Calculated properties

NaBi (P4/mmm) by r2SCAN+rVV10 → volume 27.6 Å3/atom
NbVO₅ (No. 62) by DFT (r2SCAN) → electronic dielectric permittivity εel (r2SCAN meta-GGA) 4.83
CdIn₂F₄ (No. 139) by rev-vdW-DF2 → formation energy per atom -2.00 eV atom⁻¹
Sr₃N₂ (No. 206) by DFT (r2SCAN) → bulk modulus B 55 GPa
MnSn₂ (No. 140) by DFT (r2SCAN) → volume 21.2 Å3/atom [measured: volume 19.94 Å³/atom (157 K, diffraction)]
Pd₄TlAs₃ (No. 44) by DFT (r2SCAN) → ρ_calc 9.73 g/cm3, formation energy ΔEcp relative to the most competing phases 25 meV atom⁻¹, cohesive energy 3.71 eV atom⁻¹, D(EF) 0.37 per eV per atom
Ba5(BO3)3Br (C2221), gap: HSE06, wavelength: 589, thickness: 500 by r2SCAN with independent particles and HSE06's gap, where absorption reaches 1 per μm (remark: by direct transitions alone, 0.77 eV above the indirect gap) → threshold energy hν for an absorption coefficient of 1 per micron 6.18 eV
Ca2WMoO8 (I-4) by DFT (r2SCAN) → formation energy per atom -2.81 eV atom⁻¹